DFT results

- CrPS4 (P-1): r2SCAN+rVV10 elastic constant (C11) 133 GPa, elastic constant (C12) 8.6 GPa, elastic constant (C13) 6.6 GPa, elastic constant (C22) 26.1 GPa, elastic constant (C23) 8.0 GPa, elastic constant (C33) 26.7 GPa
- C₁₃H₉ClFNO (#9): r2SCAN+rVV10 mean Bader charge (C) 0.18 e, mean Bader charge (H) 0.13 e, mean Bader charge (O) -1.25 e, mean Bader charge (N) -1.35 e, mean Bader charge (Cl) -0.22 e, mean Bader charge (F) -0.69 e
- AgCrCl₆ (#12): HSE06 theoretical gap of one spin 1.16 eV
- Mg₄NiSn (#71): r2SCAN elastic constant (C44) 32.8 GPa, elastic constant (C55) 4.5 GPa, elastic constant (C66) 8.5 GPa
- Mn₆GeSi (#123): r2SCAN electrons per atom (filled shells, Mn 3d) 5.7, band centre from the Fermi level (filled shells, Mn 3d) -2.63 eV, electrons per atom (filled shells, Ge 4s) 1.5, band centre from the Fermi level (filled shells, Ge 4s) -9.57 eV, electrons per atom (filled shells, Ge 4p) 3.4, band centre from the Fermi level (filled shells, Ge 4p) -3.97 eV
- TiP2S8 (P-4n2): r2SCAN+rVV10 volume 24.0 Å³/atom
- calcium monoaluminate (CaAl₂O₄) (#4): r2SCAN volume 12.8 Å³/atom; vs measured: CaAl2O4 (P21/c): volume 12.76 Å³/atom (diffraction)
- BIT (Bi₄Ti₃O₁₂) (#12): r2SCAN energy above hull 30 meV/atom, cohesive energy 5.27 eV/atom, density 7.91 g/cm³, formation energy with spin-orbit coupling -2.160 eV/atom; vs measured: Bi4Ti3O12 (orthorhombic, Aea2): density 7.85 g/cm³